Computed values

| formula | space group | case | experimental value | method | remark | result |
|---|---|---|---|---|---|---|
| Rh2Cr | P63/mmc | (10-10) facet, film 9.2 angstroms in thickness | - | GGA-PBEsol | doubtful | E_vac − EF 4.67 eV |
| AlGaIn2As4 | I-42m | Ga-site Pb (Pb_Ga), site fraction 1/5 | - | GGA-PBEsol | - | calculated E_LUMO − E_HOMO 0.000 eV |
| Al2Ga2NP3 | Cm | (0 1 0) facet, film 5.5 angstroms in thickness | - | HSE | - | calculated VBM–CBM gap 1.31 eV |
| SrZrO3 | Pnma | - | volume = 13.79 Å³/atom (diffraction) | GGA-PBEsol | - | atomic volume 13.7 Å^3/atom |
| L12 Ni3Ge | - | Ge-site Mo (Mo_Ge), dopant: Mo, 11.1% | - | r²SCAN | - | lattice parameter a 3.540 Å; average distance from the dopant site to its 12 nearest neighbors 2.498 Å; relative change in volume per atom 0.614 % |
| K$_5$HBr$_4$ | I4/mmm | rubidium incorporated on the potassium sublattice (next to 6 Br), 1 out of 15 | - | GGA-PBEsol | doubtful: it relaxed to a cell whose proportions differ from the given one's by over 8% | substitutional energy 0.05 eV |
| Ga4Mn5V | P4/mmm | (1 1 0) facet, film 8.0 angstroms in thickness | - | r²SCAN | doubtful | total magnetic moment per atom 1.32 μB/atom |
| CsCl-type CuPd | - | Cu-site Re (Re_Cu), site fraction 1/16 | - | GGA-PBEsol | - | N(E) within ~0.4 eV of EF 0.576 states/eV per atom |
| In6Ag3Ba2 | P31m | neutral In monovacancy (V_In) (4-fold site), supercell of 33 atoms | - | BEEF-vdW | - | N(E) within ~0.4 eV of EF 0.549 states/eV per atom |
| ordered Hf2Ge0.5Si0.5 | I422 | - | - | PET-OMat-S (machine-learned potential) | - | enthalpy of formation -0.69 eV atom⁻¹ |
| ScGeSe | P4/nmm | (1 0 0) facet, film 11.0 angstroms in thickness | - | r2SCAN+rVV10 | - | surface energy σ 1.27 J m⁻² |
| VLiRb2S4 | Fddd | (0 1 0) facet, film 9.8 angstroms in thickness | - | r²SCAN | - | calculated VBM–CBM gap 0.99 eV |
| Ag | Fm-3m | (311) surface, 9.8 Å film | - | SCC-DFTB (tight binding) | - | N(E) within ~0.2 eV of EF 0.347 states/eV per atom |
| SnPt8 | I4/mmm | (0 0 1) facet, film 7.9 angstroms in thickness | - | r²SCAN | - | calculated VBM–CBM gap 0.00 eV |
| MnSrCs2Br6 | P-3m1 | (10-10) facet, film 20.0 angstroms in thickness | - | SOGGA | - | total magnetic moment per atom 0.50 μB/atom |
| RbCO2 | Pbam | (010) surface, 22.6 Å film | - | LDA | doubtful: it includes the strain energy of another functional's geometry | surface energy σ 1.51 J m⁻² |
| NaO | P63/mmc | (11-20) facet, film 3.7 angstroms in thickness | - | HISS | doubtful: it includes the strain energy of another functional's geometry | surface energy σ 0.60 J m⁻² |
| RuAl2 | I4/mmm | Bi substituting for Al, 1 in 18 | - | r²SCAN | - | R(589 nm) 42.02 %; refractive index n (λ = 589 nm) 4.479; imaginary refractive index (589 nm) 0.941; refractive index n (λ = 193 nm) 2.303; imaginary refractive index (193 nm) 2.731 |
| CuPd3Pt2 | P4/mmm | (1 1 0) facet, film 5.8 angstroms in thickness | - | HSE | - | E_vac − EF 5.21 eV |
| AlZnFe2 | I4/mmm | Zn-site Hg (Hg_Zn), site fraction 1/9 | - | GGA-PBEsol | - | substitutional energy 1.18 eV |
| TiHfFeLiO6 | R3 | - | - | MACE-MPA-0 (machine-learned potential) | - | Debye temperature ΘD from the average sound velocity 461.2 K |
| AuCu3La2As4 | P-4m2 | neutral As monovacancy (V_As) (site 1 of 3), supercell of 40 atoms | - | GGA-PBEsol | - | N(E) within ~0.4 eV of EF 0.252 states/eV per atom |
| FrAgF5 | C2/m | (100) surface, 4.4 Å film | - | r²SCAN | - | surface energy σ 0.10 J m⁻² |
| Ga2Mn2Si | - | thin (0001)-oriented layer, film thickness ~10 Å, plane indexed on the ordered lattice, In replacing the outermost Ga atoms | - | HSE | - | calculated VBM–CBM gap 0.00 eV |
| CaPdIn2 | - | (001) film, about 8 Å thick, with Al for the outermost In | - | HSE | - | E_vac − EF 3.97 eV |
| Bi2OS2 | C2/m | 2D slab, 1 layer thick | - | HISS+SOC | - | conduction-band effective mass 0.66 m₀ |
| NaO4I | C2/c | (001) surface, 11.7 Å film | - | GGA-PBEsol | - | surface energy σ 0.19 J m⁻² |
| ordered Ta0.2Nb0.8C | R-3m | neutral C monovacancy (V_C) (site 2 of 3), 40-atom supercell, referenced to the pure elements | - | r2SCAN+SOC | doubtful: it includes the strain energy of another functional's geometry | formation energy 0.45 eV |
| YInSe3 | R3c | - | - | GGA-PBEsol | without LO-TO splitting | top zone-centre optical mode 206 cm⁻¹ |
| PdBaCl4 | Pbcn | Pd-site Ga (Ga_Pd), site fraction 1/4 | - | HSE | - | substitutional energy -0.20 eV |
| InK4Br5 | I4/m | (0 0 1) facet, film 9.8 angstroms in thickness | - | HISS | - | calculated VBM–CBM gap 4.20 eV |
| PdNbGe | P-62m | neutral Nb monovacancy (V_Nb), 27-atom supercell, referenced to the pure elements | - | SevenNet-l3i5 (machine-learned potential) | - | formation energy 0.55 eV |